First-principles data

| Compound | Symmetry | System | Method | Result | observed |
|---|---|---|---|---|---|
| Ag7Zr6F31 | R-3 | +0.5% uniaxial strain along [11-20] | HSE | calculated Eg^dir 4.931 eV; E_strain 0.086 meV per atom; σ_uniaxial (tensile > 0) 0.398 GPa | - |
| Li9BiSb2 (lithium bismuth antimonide) | Immm | - | GW (G0W0@r2SCAN) | calculated Eg^dir 1.314 eV | - |
| Be1 Hg1 Se6 Te4 Zn8 | C2 | - | r2SCANh | calculated Eg^dir 1.909 eV | - |
| C6H12N2S4Sn | C2/c | - | HISS+SOC | calculated Eg^dir 4.224 eV; hole conductivity effective mass (directional harmonic mean) 1.984 m0 | - |
| Sr2MoO5 (strontium molybdenum oxide) | I4mm | with the lattice vectors of Ba2MoO5 | HSE | calculated Eg^dir 4.844 eV | - |
| InAlPAs | Pmm2 | - | TASK | calculated Eg^dir 2.227 eV | - |
| C10H6N2O4 | P-1 | at 3 GPa | DD-RSH-CAM | calculated Eg^dir 3.662 eV | - |
| SrCu2O4 (strontium copper oxide) | I41/a | +2.4% [110]/[001] shear strain | HSE | calculated Eg^dir 2.243 eV | - |
| ordered AgCd0.5Zn1.5GaS4 | P1 | uniaxial [010] strain of -1.5% | vdW-DF-cx | calculated Eg^dir 1.604 eV | - |
| Al1 N1 O2 Zn2 | Cmc21 | - | RS-DDH | calculated Eg^dir 3.771 eV | - |
| As1 Ba1 Cd1 F1 | P4/nmm | uniaxial [001] strain of -1.5% | GW (G0W0@HSE06) | calculated Eg^dir 1.872 eV | - |
| S4 Se6 Sn4 Ti1 | P3m1 | - | HSE06+D3 | calculated Eg^dir 1.148 eV; hole conductivity effective mass (directional harmonic mean) 0.284 m0 | - |
| Au1 Cs2 K3 O2 Te1 | P-4m2 | with the lattice vectors of K3Rb2AuO2Te | HISS | calculated Eg^dir 2.944 eV | - |
| GeSeS | P-4m2 | - | SOGGA11-X | calculated Eg^dir 3.050 eV | - |
| Al1 B1 N2 | R3m | - | SCAN | calculated Eg^dir 4.585 eV | - |
| ordered In0.5Ga1.5Se2Te | Cm | - | r²SCAN | calculated Eg^dir 1.040 eV | - |
| Ba6HfTi3O14 | Amm2 | on the lattice of Ba6HfZr3O14 | HSE | calculated Eg^dir 3.236 eV | - |
| Na4 O5 S1 | I4 | - | EV93 | calculated Eg^dir 2.424 eV | - |
| NaAu3HfTe4 (sodium gold hafnium telluride) | P-43m | +3.6% isotropic strain within the (001) plane | r²SCAN | calculated Eg^dir 0.940 eV | - |
| spinel ZnGa2O4 | Fd-3m | +0.5% biaxial strain in the (001) plane | HSE | calculated Eg^dir 4.510 eV; E_strain 0.306 meV per atom; average of the two in-plane principal stresses (tension taken as positive) 1.143 GPa | - |
| mercurous iodide | I4/mmm | - | MGGAC | calculated Eg^dir 2.758 eV | - |
| ordered Cu2MgSi0.5Ge0.5S4 | Amm2 | - | MS1 | calculated Eg^dir 1.386 eV | - |
| ScNbO4 | C2/c | - | GW (G0W0@r2SCAN) | calculated Eg^dir 5.143 eV | ScNbO4 (monoclinic wolframite-type, P2/c): band gap = 4.8 eV (powder, UV-vis diffuse reflectance) |
| C10H8Br2Fe | P21 | at 2 GPa | HSE06+D3(BJ) | calculated Eg^dir 4.922 eV | - |
| Al2 Ge1 Mg1 O6 | P-3m1 | - | B3PW91 | calculated Eg^dir 1.838 eV; median energy of optical transitions 13.08 eV | - |
| CdI2-type nickel dioxide | - | - | HSE | calculated Eg^dir 2.724 eV | - |
| RbTe | P-62m | - | HSE | calculated Eg^dir 1.794 eV; hole conductivity effective mass (directional harmonic mean) 1.311 m0 | - |
| C8H21NO4Te | P-1 | - | DFT-LDA | calculated Eg^dir 2.848 eV | - |
| YNaSn2S4 (yttrium sodium tin sulfide) | P2/m | with the lattice vectors of YAgSn2S4 | HSE | calculated Eg^dir 1.256 eV | - |
| ordered MgSe0.5S0.5 | P-4m2 | - | DD-r2SCANH | calculated Eg^dir 4.734 eV | - |
| S2 Se3 Te1 W3 | Cm | +2.25% [100]/[010] shear strain | HSE06+D3 | calculated Eg^dir 1.836 eV; median energy of optical transitions 5.117 eV; E_strain 2.780 meV per atom; shear component of the stress tensor 1.950 GPa | - |
| carbon tetraiodide | I-42m | +1.6% strain along [110], no Poisson relaxation | r2SCAN+D4 | calculated Eg^dir 1.370 eV | - |